[revPBE] PdAg3 (space group I4/mmm), (100) surface, 6.2 Å film: work function = 4.21 eV
[WC] NiCr2Te4 (001) (space group C2/m), 11.9 Å film (remark: doubtful: it includes the strain energy of another functional's geometry): surface energy = 1.04 J/m²
[PBEsol] orthorhombic NaTaO3 (space group Pnma), (001) surface, 5.5 Å film: surface energy = 1.02 J/m²
[PBEsol] L10 NiCu (110), 10.5 Å film: mean distance to the nearest neighbour = 2.442 Å, distance between the film's outermost nuclei = 8.736 Å, shortest distance between two atoms = 2.407 Å
[LDA] Cd2SnSSe2 (space group P3m1) (remark: doubtful): density of states within about 0.4 eV of the Fermi level = 0.087 states/eV per atom
[PBE] ScAlB2N4 (space group P3m1): hole mass (harmonic mean over directions) = 0.813 m_e, highest zone-centre vibration of the computed cell = 1133 cm⁻¹
[PBE+D3(BJ)] Sb2Te3 (diantimony tritelluride) (space group Pnma): lattice constant a = 12.49 Å, lattice constant b = 4.217 Å, lattice constant c = 12.02 Å, density = 6.573 g/cm³, mean distance to the nearest neighbour = 2.911 Å, mean spacing of the layers = 6.245 Å [lab value: Sb2Te3 (trigonal, R-3m): density = 6.505 g/cm³]
[LDA] Sn3GeSi2N8 (space group Pm), neutral V_N defect (site 8 of 8), 28-atom cell, from the pure elements (remark: doubtful: it includes the strain energy of another functional's geometry): defect formation energy = 1.54 eV
[r²SCAN+D3(BJ)] ordered GaSe0.25S0.75 (space group Cm), freestanding sheet, 2 layers (remark: doubtful): hole mass (harmonic mean over directions) = 4.334 m_e
[r²SCAN+D3(BJ)] Td-tantalum iridium tetratelluride, freestanding sheet, 2 layers: mean distance to the nearest neighbour = 2.694 Å, height between the outermost atoms = 10.73 Å, mean spacing of the layers = 6.758 Å
[GFN1-xTB (tight binding)] Ge3C (space group P-6m2), neutral V_C defect, 32-atom cell: density of states within about 0.4 eV of the Fermi level = 0.362 states/eV per atom
[PBEsol] LiCaSn (space group P-6m2): density of states within about 0.4 eV of the Fermi level = 0.463 states/eV per atom
[PBE0@PBE] zinc-blende GaP (space group F-43m), (110) surface, 7.8 Å film: electron affinity = 3.54 eV [lab value: electron affinity = 3.45 eV (single crystal, (110) face, cleaved surface, approximate preliminary value, photoemission)]
[PBE+D3(BJ)] CdSb2 (100) (space group Pna2_1), 17.0 Å film (remark: doubtful: it includes the strain energy of another functional's geometry): surface energy = 0.40 J/m²
[PBEsol] CdMnSSe (11-20) (space group R3m), 5.7 Å film (remark: not the ground state): work function = 4.47 eV
[PBE] CoNi4Al5 (space group P4/m): lowest optical phonon at the zone centre (negative if imaginary) = 118.7 cm⁻¹
[PBEsol] ordered PdGe0.5Si0.5 (100) (space group P2_1), 14.8 Å film: work function = 4.63 eV
[HSE06] CuIn2PS2 (100) (space group I-4m2), 8.0 Å film: calculated smallest direct gap = 0.901 eV
[r²SCAN] MgAg2 (001) (space group Immm), 8.8 Å film (remark: doubtful: it includes the strain energy of another functional's geometry): surface energy = 1.14 J/m²
[PBE] CsRbCl2 (space group P-3m1), (10-10) surface, 8.0 Å film: ionization potential = 6.24 eV
[PBEsol] ScCoSi (space group Pnma), (010) surface, 5.9 Å film: density of states within about 0.2 eV of the Fermi level = 0.922 states/eV per atom
[PET-OMat-S (machine-learned potential)] Cd3ZnSSe3 (010) (space group Cm), 10.4 Å film: surface energy = 0.20 J/m²
[r²SCAN] SbNbS4 (space group P-6m2): density of states within about 0.4 eV of the Fermi level = 0.513 states/eV per atom
[r²SCAN] wurtzite boron monophosphide (10-10), 13.8 Å film: calculated band gap = 0.63 eV [lab value: bulk BP (F-43m): band gap = 2.0 eV (300 K)]